zinc indium tin oxide (ZnIn2SnO6) (R3) | r2SCAN+rVV10 | cell volume per atom 11.9 Å³ per atom
Sc8CoNi2 intermetallic (C2/m) | r2SCAN meta-GGA | cell volume per atom 19.4 Å³ per atom
wurtz-stannite Cu2CdSiS4 | r2SCAN meta-GGA | cell volume per atom 19.1 Å³ per atom [measured: volume = 19.24 Å³/atom (diffraction)]
BaPd2Se4 (P21/m) | r2SCAN meta-GGA | cell volume per atom 25.7 Å³ per atom
Sc3GaO (Pm-3m) | r2SCAN+rVV10 | cell volume per atom 16.2 Å³ per atom
Ca5Sn2Bi intermetallic (I4/mcm) | r2SCAN meta-GGA | cell volume per atom 31.8 Å³ per atom
Cu2Mg(PO4)2 (P1) | r2SCAN+U+rVV10 | cell volume per atom 10.8 Å³ per atom
nickel aluminum boride (Ni6Al2B) (Fm-3m) | r2SCAN+rVV10 | cell volume per atom 10.6 Å³ per atom
magnesium aluminum oxide (Mg4Al6O13) (I-43m) | r2SCAN meta-GGA | cell volume per atom 12.4 Å³ per atom
zirconium aluminum carbide (Zr2Al4C5) (R-3m) | r2SCAN meta-GGA | cell volume per atom 12.0 Å³ per atom [measured: Zr2Al4C5 (R3m): volume = 11.86 Å³/atom (diffraction)]
Al2CS (I-42d) | r2SCAN meta-GGA | cell volume per atom 15.2 Å³ per atom
Ti8C4N (R-3m) | r2SCAN meta-GGA | cell volume per atom 12.2 Å³ per atom
Ti2Ge3Si (C2221) | r2SCAN meta-GGA | cell volume per atom 15.3 Å³ per atom
Tb(SO3)F (P2_1/m) | r2SCAN meta-GGA | cell volume per atom 16.2 Å³ per atom
Hf2Nb2Rh intermetallic (I4/mmm) | DFT (PBEsol) | cell volume per atom 17.8 Å³ per atom
BaNdEuNbO6 (P-1) | r2SCAN meta-GGA | cell volume per atom 15.2 Å³ per atom
copper gallium sulfide (Cu3GaS4) (I-42m) | r2SCAN+rVV10 | cell volume per atom 17.7 Å³ per atom
Sb4As3Te (Pm) | r2SCAN+rVV10 | cell volume per atom 27.2 Å³ per atom
calcium aluminum molybdenum oxide (Ca3Al8MoO16) (P1) | r2SCAN meta-GGA | cell volume per atom 10.4 Å³ per atom
TiNi6Zn5 intermetallic (P2/m) | r2SCAN meta-GGA | cell volume per atom 11.8 Å³ per atom
zirconium carbide (Zr32C31) (Pm-3m) | r2SCAN meta-GGA | cell volume per atom 13.3 Å³ per atom
Sm3Ru2Ga3 intermetallic (Cmcm) | r2SCAN meta-GGA | cell volume per atom 21.0 Å³ per atom
Ag2CdSiS4 (Pc) | r2SCAN+rVV10 | cell volume per atom 21.9 Å³ per atom
Ti2SiN (P63/mmc) | DFT (PBEsol) | cell volume per atom 12.0 Å³ per atom
Zr2Co2In intermetallic (P4/mbm) | r2SCAN meta-GGA | cell volume per atom 17.4 Å³ per atom
Sc4AsS3 (I4/mmm) | r2SCAN meta-GGA | cell volume per atom 18.4 Å³ per atom
Ba5In4Bi5 (P4nc) | r2SCAN+rVV10 | cell volume per atom 36.4 Å³ per atom
magnesium iridium boride (Mg3Ir5B2) (P4/mbm) | r2SCAN meta-GGA | cell volume per atom 13.2 Å³ per atom
Cu2SiSe3 (Cc) | r2SCAN meta-GGA | cell volume per atom 20.6 Å³ per atom
YPdAg intermetallic (Cmcm), spin-paired calculation | r2SCAN meta-GGA | cell volume per atom 20.8 Å³ per atom
Y7GaCr8Te8O48 (P-1) | r2SCAN+U | cell volume per atom 12.0 Å³ per atom
Y6MgSi2S14 (P3) | r2SCAN meta-GGA | cell volume per atom 20.8 Å³ per atom